According to SevenNet-l3i5 (machine-learned potential), hexagonal Pt5Pd (space group P-6m2, hexagonal) has an elastic constant C44 of 47.49 GPa.
At the DFT-r2SCAN level, monoclinic WNbSi4 (space group C2/m, monoclinic) ((001) biaxial strain, ε∥ = -3%, ε⊥ = 0) shows a mean nearest-neighbor separation of 2.574 Å, a d_min(Si–first shell) of 2.568 Å and a maximum first-shell Si–neighbour separation r_max of 2.666 Å.
According to PET-MAD-S 1.6 (machine-learned potential), trigonal Si3Ge2Sn (space group P3m1, trigonal) has a cell volume per atom of 23.3 Å3/atom.
At the PET-OMAD-S (machine-learned potential) level, 15R-SiC (space group R3m, rhombohedral) shows a cell volume per atom of 10.4 Å3/atom. Measurements on SiC (P3m1) find a volume of 10.35 Å³/atom (diffraction).
According to PET-OMat-S (machine-learned potential), tetragonal Zr2NbO6 (space group I4/mmm, tetragonal) has a cell volume per atom of 11.0 Å3/atom.
At the DFT-PBEsol level, rhombohedral Ti2CaBaO6 (space group R3m, rhombohedral) shows a heat of formation of -3.20 eV/atom.
At the MACE-MPA-0 (machine-learned potential) level, Fe3Co5 (space group Pmm2) shows a K0 of 202 GPa.
At the DFT-PBE level, monoclinic Ga10Au2Fe9 (space group C2/m, monoclinic) shows a largest single-site spin moment (m_max) of 2.280 μ_B.
According to HSE06@PBE, monoclinic ZnCd5S5Se (space group P2, monoclinic) (under uniaxial strain of -1.5% in the [001] direction) has a calculated band gap of 1.97 eV.
At the revPBE level, a 2D slab of Pb5CdO6 shows a calculated smallest valence-to-conduction band gap at the same k-point of 2.400 eV.
According to GFN1-xTB (tight binding), rhombohedral Bi2Se3 (space group R-3m, rhombohedral) ((0001) biaxial strain, ε∥ = +2%, ε⊥ = 0) has an E(ε) − E(0) of 6.855 meV per atom and a mean in-plane stress σ∥ (positive = tensile) of 2.016 GPa.
At the r2SCAN+rVV10 level, half-Heusler CoTiSb (at p = 2 GPa) shows a hole effective mass mh* harmonically averaged over directions of 0.711 m0. As measured, CoTiSb (half-Heusler C1b, F-43m) at ambient pressure has a hole mass of 1.9 m_e (single crystal, heavy holes, ARPES).
At the DFT-PBEsol level, Zr2Ti3N5 (space group C2/m) (+3% uniaxial strain along [001]) shows a density of states within about 0.2 eV of the Fermi energy of 0.403 states/eV per atom, an E(ε) − E(0) of 10.30 meV per atom and a uniaxial normal stress (compression negative) of 10.79 GPa.
At the PET-OMAD-S (machine-learned potential) level, trigonal Hg3S2Se (space group P-3m1, trigonal) (remark: without LO-TO splitting) shows a maximum zone-center phonon frequency (no LO-TO splitting) of 215 cm^-1.
According to PET-OMat-S (machine-learned potential), TaTiSi2 (space group Pmmm) has a Hill shear modulus of 69.03 GPa, a VRH Young's modulus of 180.3 GPa, a Poisson's ratio (Voigt–Reuss–Hill average) of 0.306, a polycrystalline longitudinal sound velocity of 5.654 km s⁻¹, a polycrystalline transverse sound velocity of 2.988 km s⁻¹ and a Debye temperature ΘD from the average sound velocity of 400.6 K.
At the DFT-PBE level, orthorhombic Sn2CdCuO4 (space group Amm2, orthorhombic) shows a cell volume per atom of 16.0 Å3/atom.
At the DFT-PBEsol level, trigonal Ga2InScO6 (space group P3m1, trigonal) (at p = 2 GPa) shows a cell volume per atom of 11.4 Å3/atom.
According to PET-MAD-S 1.6+D3(BJ) (machine-learned potential), tetragonal SnTiBa2O6 (space group P4/mmm, tetragonal) ((001) biaxial strain, ε = +0.8%) has a cell volume per atom of 13.5 Å3/atom.
At the WC level, trigonal Al3As2Sb (space group P3m1, trigonal) shows a hole effective mass mh* harmonically averaged over directions of 0.227 m0.
At the DFT (LDA) level, trigonal Al2PAs (space group P3m1, trigonal) ((0001) biaxial strain, ε = +1%) shows a strain perpendicular to the (0001) plane of -0.538 %.
At the DFT-PBEsol level, rhombohedral VTiCN (space group R3m, rhombohedral) (at the lattice parameters of TiNbCN) shows a mean nearest-neighbor separation of 2.150 Å and a ⟨dNN⟩ (V site, 6-fold coordination) of 2.154 Å.
At the DFT (LDA) level, trigonal AlGaIn6N8 (space group P3m1, trigonal) shows a hole effective mass mh* harmonically averaged over directions of 0.190 m0.
According to SCAN, trigonal NiCl2 (space group P-3m1, trigonal) (at p = 3 GPa) has a largest single-site spin moment (m_max) of 1.608 μ_B. In the lab, NiCl2 (R-3m) at ambient pressure shows an ordered moment of 2.11 μB (for Ni).
At the Stillinger-Weber (force field) level, wurtzite CdSe (space group P63mc) (remark: without LO-TO splitting) shows a maximum zone-center phonon frequency (no LO-TO splitting) of 260 cm^-1.
At the r2SCAN+rVV10 level, cubic SnAuCdLi (space group F-43m, cubic) (remark: doubtful: it includes the strain energy of another functional's geometry) shows a heat of formation of -0.27 eV/atom.
According to DFT-PBE, orthorhombic Ni2CoFe3 (space group Pmmm, orthorhombic) (at p = 5 GPa) has a maximum first-shell Co–neighbour separation r_max of 2.518 Å and a ΔV/V of -2.459 %.
At the DFT-PBE level, orthorhombic Mo2ReTaP4 (space group Pmm2, orthorhombic) ((001) biaxial strain, ε = +1%) shows a cell volume per atom of 14.9 Å3/atom.
At the DFT-PBEsol level, MgCdHF3 (space group Cmcm) (+1% biaxial strain in the (001) plane) shows a maximum first-shell H–neighbour separation r_max of 1.788 Å and a strain perpendicular to the (001) plane of -1.059 %.
At the DFT-r2SCAN level, rhombohedral Sc2CO (space group R-3m, rhombohedral) ((0001) biaxial strain, ε = +0.8%) shows a strain perpendicular to the (0001) plane of -0.357 %.
At the DFT-PBE level, tetragonal Ti4Fe4Si7 (space group I4/mmm, tetragonal) shows a heat of formation of -0.68 eV/atom.
According to DFT-r2SCAN, KNa2PS4 (space group I-42m) has a cell volume per atom of 25.0 Å3/atom.
At the DFT-PBEsol level, monoclinic Al3InSn2O8 (space group Cm, monoclinic) shows a cell volume per atom of 13.5 Å3/atom.